Computed values

Formula & Symmetry & Theory & Remark & Volume per atom [Å³ per atom] & lab value \\
\hline
Rb2HOBr & P2_1/m, #11 & DFT (r2SCAN) & - & 26.4 & - \\
CoTiGe2 & P4/nmm, #129 & r2SCAN+rVV10 & - & 14.2 & - \\
Mn2MgCl6 & C2/m, #12 & rVV10 & not the ground state & 22.7 & - \\
AlZn2AgSe4 & Pm, #6 & DFT-PBEsol & - & 23.4 & - \\
In3AlGa4As4Sb4 & Cm, #8 & PET-OMAD-S (machine-learned potential) & - & 28.2 & - \\
La2Cu2AlGa5 & Amm2 & r2SCAN+D3(BJ)-ATM+SOC & - & 18.9 & - \\
VTa2 & P4/mmm, #123 & DFT (r2SCAN) & - & 16.5 & - \\
Ni6Pd2Fe & C2/m, #12 & DFT (r2SCAN) & - & 11.8 & - \\
Sb2SSe2 & R-3m, #166 & HSE06+D3 & - & 26.1 & - \\
Cu3Pt2Ba & P6/mmm, #191 & r2SCAN+SOC & - & 17.8 & - \\
HfZrNbVN4 & P1 & MACE-MPA-0 (machine-learned potential) & - & 11.1 & - \\
Cu5Au4Ni & P4/mmm, #123 & DFT-PBEsol & - & 13.5 & - \\
Hf2Zr2SO5 & P1 & DFT-PBEsol & - & 13.7 & - \\
Sn2Ca2Ba2AsP3 & Cm, #8 & MACE-MPA-0 (machine-learned potential) & - & 29.2 & - \\
iridium (Ir) & R-3m, #166 & DFT (r2SCAN) & - & 14.2 & Ir (Fm-3m): volume = 14.15 Å³/atom (diffraction) \\
Sr2SnPbH12 & R-3 & MS2 & - & 11.5 & - \\